[DFT-PBEsol] 21R-SiC, -1.6% (0001) biaxial strain: volume per atom = 10 A^3/atom [measured: unstrained SiC (P3m1): volume = 10.34 Å³/atom (diffraction)]
[DFT-PBEsol] MoWRe2O12 (P4mm), (001) in-plane biaxial strain of +1.6%, no out-of-plane cell relaxation: near-Fermi-level density of states (DOS, window half-width ≈ 0.4 eV) = 0.162 states/eV per atom
[optB88-vdW] NbTaP2 (P3m1): mean Fermi velocity ⟨v_F⟩ = 2.179 10⁵ m/s
[SCAN] rock-salt InSe (Fm-3m): c44 = 22.07 GPa
[DFT-PBEsol] GeSe, sheet: ionisation energy = 4.3 eV
[DFT (r2SCAN)] CrPS4 (C2/m), (001) in-plane biaxial strain of -2.25%, no out-of-plane cell relaxation: highest spin moment of any atom = 2.731 Bohr magnetons [measured: CrPS4 (C2/m): ordered moment = 2.8 μB (for Cr, give or take 0.1, at 3 K, by neutron diffraction, on a powder)]
[DFT-PBE] SnSi5Ge6 (C2), uniaxial [010] strain of +3% (remark: doubtful: the gap is so narrow that the bands may be inverted): hole conductivity effective mass (directional harmonic mean) = 0.083 m_0
[GFN1-xTB (tight binding)] 4H-GeC, (0001) in-plane biaxial strain of +2%, no out-of-plane cell relaxation (remark: without LO-TO splitting): highest phonon wavenumber at q = 0 (without LO–TO splitting) = 662 1/cm